DFT results

We ran DFT (r2SCAN) on In₂Al₃PAs₄ (space group I4̄m2) (at 2 GPa) and found that its ΔV/V_0 is -2.630 %. We ran DFT (r2SCAN) on Pb₂CdSSe₂ (space group Imm2) (remark: doubtful) and found that its conduction-band effective mass is 0.23 m₀. We ran hybrid DFT (HSE06) on MnSi2 (space group P4/mmm) and found that its magnetic moment per atom is 0.30 μ_B/atom. When RbMgTlF₄ (space group I4mm) (ε_biax = +2.4% in the (001) plane) is calculated with DFT-PBEsol, the E(ε) − E(0) is 5.141 meV per atom and the mean in-plane stress (negative in compression) is 2.009 GPa. When CsCaAs (space group P4/nmm) is calculated with WC, the V/N is 36.0 Å^3/atom. We ran DFT (r2SCAN) on CoPdCu₂N (space group P4/mmm) (ε_biax = -1.5% in the (001) plane) and found that its V/N is 11.2 Å^3/atom. When BaSrO₄ (space group Cmmm) is calculated with hybrid DFT (HSE06), the calculated energy gap is 4.23 eV. When Sr3PbS4 (space group P4/mmm) is calculated with DFT-PBEsol, the c13 is 18.40 GPa, the c33 is 126.7 GPa, the c44 is 21.88 GPa, the Hill-averaged Poisson ratio is 0.251, the longitudinal wave velocity of the polycrystalline aggregate is 4.576 km s⁻¹ and the polycrystalline shear wave velocity is 2.638 km s⁻¹. When HgZn₄Te₅ (space group I4̄) is calculated with DFT (r2SCAN) (remark: doubtful), the static k value is 12.4. When CaPtAl₂ (space group R3m) is calculated with BEEF-vdW, the V/N is 21.8 Å^3/atom. When In8P3As4Sb (space group Pm) is calculated with optB88-vdW, the calculated energy gap is 0.00 eV. We ran DFT-PBEsol on La₂Rh₂Ag (space group P2/m) and found that its N(E) within ~0.4 eV of E_F is 0.632 states/eV per atom and its max. Γ phonon freq. (computed cell) is 175.1 cm^-1. When CdZn₃Se₂Te₂ (space group R3m) (under uniaxial strain of +0.75% in the [112̄0] direction) is calculated with hybrid DFT (HSE06), the lattice parameter a is 4.252 Å, the length of lattice vector c is 42.06 Å, the density is 5.431 g cm⁻³, the mean nearest-neighbor separation is 2.565 Å, the distance from tellurium to the closest atom in its first coordination shell is 2.632 Å and the longest Te bond length in the first coordination shell is 2.756 Å. When WGeSi (space group Cmmm) is calculated with DFT (LDA), the N(E) within ~0.2 eV of E_F is 0.174 states/eV per atom. We ran DFT-PBEsol on Ir₃Ni₂ (space group C2/m) and found that its N(E) within ~0.2 eV of E_F is 1.112 states/eV per atom, its Hill shear modulus is 165.0 GPa, its E_VRH is 423.7 GPa, its Hill-averaged Poisson ratio is 0.284, its longitudinal wave velocity of the polycrystalline aggregate is 5.481 km s⁻¹ and its polycrystalline shear wave velocity is 3.011 km s⁻¹. We ran hybrid DFT (HSE06) on Zr₃TaN₄ (space group Pmm2) and found that its N(E) within ~0.2 eV of E_F is 0.289 states/eV per atom. When TaPd₂ (space group Immm) (under uniaxial strain of -2.25% in the [001] direction) is calculated with PET-OMat-S (machine-learned potential), the V/N is 15.8 Å^3/atom. Measurements on unstrained TaPd2 (Immm) find a volume of 15.36 Å³/atom (diffraction). When beta-TaNO (space group P2₁/c) (+1.6% biaxial strain parallel to (010), zero out-of-plane strain) is calculated with DFT (r2SCAN), the static k value is 26.4. When Ti₂WAl₃ (space group R3̄m) is calculated with DFT (r2SCAN), the ΔE_f is -0.28 eV/atom. When CsRhS₂ (space group R3̄m) is calculated with DFT (r2SCAN), the ΔE_f is -0.87 eV/atom. When CaHe₂ZrF₆ (space group Fm3̄m) is calculated with DFT-PBEsol, the ΔE_f is -3.07 eV/atom. When BaYZn₄ (space group Immm) is calculated with vdW-DF3-opt2, the V/N is 23.2 Å^3/atom. When Sc2O2Se (space group P-3m1) (-3% uniaxial strain along [0001], other dimensions held) is calculated with SevenNet-l3i5 (machine-learned potential), the E(ε) − E(0) is 7.858 meV per atom and the axial stress under uniaxial loading (tensile positive) is -5.813 GPa. We ran MACE-MPA-0 (machine-learned potential) on Sr₂PbSnO (space group P4/mmm) and found that its Hill shear modulus is 30.02 GPa, its E_VRH is 74.30 GPa, its max. Γ phonon freq. (computed cell) is 211.9 cm^-1, its Hill-averaged Poisson ratio is 0.237, its longitudinal wave velocity of the polycrystalline aggregate is 3.654 km s⁻¹ and its polycrystalline shear wave velocity is 2.144 km s⁻¹. When PtNi₃Ge₂Si₂ (space group Amm2) is calculated with HISS+SOC, the N(E) within ~0.2 eV of E_F is 0.201 states/eV per atom. We ran DFT (LDA) on CoCuSn₂ (space group I4̄m2) and found that its N(E) within ~0.2 eV of E_F is 0.780 states/eV per atom, its Fermi-surface average of v_F is 3.446 10⁵ m/s, its spin polarization around the Fermi energy is -16.60 % and its largest local spin magnetic moment μ_spin is 0.345 Bohr magnetons. We ran hybrid DFT (HSE06) on Cs2NaGaI4 (space group P2/m) and found that its conduction-band effective mass is 0.55 m₀. We ran DFT-PBEsol on AlB2-type TiB2 (space group P6/mmm) (remark: doubtful: two programs disagree under PBEsol) and found that its room-temperature resistivity is 6.4 μΩ·cm. When it is measured, the resistivity is 6.7 μΩ cm (single crystal, 298 K, 16.5 and 90 deg to growth axis). When NbV₂N (space group C2/m) is calculated with HISS, the N(E) within ~0.2 eV of E_F is 0.317 states/eV per atom and the Fermi-surface average of v_F is 4.650 10⁵ m/s. We ran DFT (r2SCAN) on WMo (space group P4₂/mmc) and found that its N(E) within ~0.2 eV of E_F is 0.426 states/eV per atom. We ran rev-vdW-DF2 on Zr₅RuAl₄ (space group P4/mmm) and found that its N(E) within ~0.2 eV of E_F is 0.733 states/eV per atom. When Ge₂Te₅ (space group C2/m) is calculated with r2SCANh, the V/N is 33.4 Å^3/atom.